With PBEsol, we obtain for 2H-LiNbS2 (P63/mmc, hexagonal) (-1.5% uniaxial strain along [0001], other dimensions held) a mean NN distance of 2.482 Å, a minimum distance from Nb to its nearest neighbors of 2.473 Å and a distance from niobium to the furthest atom in its first coordination sphere of 2.473 Å.
With PET-OMAD-S (machine-learned potential), we obtain for Cu3Au (Fm-3m) an atomic volume of 12.9 Å³/atom. Experiment gives Cu3Au (Pm-3m) a volume of 13.08 Å³/atom (diffraction).
With r²SCAN, we obtain for hexagonal La2O2S (P-3m1) (+1.5% biaxial strain in the (0001) plane) an atomic volume of 20.1 Å³/atom. In experiments on unstrained La2O2S (P-3m1), the volume is 19.70 Å³/atom (diffraction).
Calculations on hexagonal molybdenum phosphide with r²SCAN yield a N(E) within ~0.2 eV of EF of 0.372 states/eV per atom, a ⟨vF⟩ of 6.410 10⁵ m/s, a direction-averaged ωp of 5.497 eV, an ωp (basal plane) of 5.178 eV, an unscreened plasma frequency along c of 6.084 eV and an orientationally averaged ρλ figure of merit of 11.46 10⁻¹⁶ Ω m².
Calculations on GaBNP (P3m1) (+2.4% biaxial strain in the (0001) plane) with PBE yield an average electron effective mass of 0.21 m_0.
Calculations on AgO2Rh (R-3m, rhombohedral) with SCAN yield a calculated bandgap energy of 0.47 eV. In the lab, AgO2Rh (R-3m) shows a band gap of 1.7 eV (powder, diffuse reflectance).
With PBEsol, we obtain for Sr2MoWO8 (I-4) an atomic volume of 14.5 Å³/atom.
With r²SCAN, we obtain for hcp rhenium (at 10 GPa) a calculated bandgap energy of 0.00 eV. In experiments on Re (P63/mmc) at ambient pressure, the band gap is 0 eV (a metal, no gap).
With r2SCAN+rVV10, we obtain for aluminum nitride an average electron effective mass of 0.31 m_0.
With PBEsol, we obtain for NbV (Pm-3m, cubic) a ρ of 7.819 g/cm3, a mean NN distance of 2.707 Å, a cell parameter a of 3.126 Å and an average Nb-site bond length (8 nearest neighbors) of 2.707 Å.
With PBEsol, we obtain for CaPd2As2 (I4/mmm) (on the lattice of CaFe2As2) a N(E) within ~0.2 eV of EF of 0.407 states/eV per atom.
With PBEsol, we obtain for AlInN2 (R-3m) a lowest ω_opt(Γ) (< 0 if imaginary) of 109.2 cm⁻¹, a κl,avg (300 K) of 8.236 W/mK, a κL perpendicular to c at 300 K of 8.890 W/mK, a κL,c(300 K) of 6.928 W/mK and a direction-averaged lattice contribution to the thermal conductivity at 300 K with every element isotopically pure of 8.243 W/mK.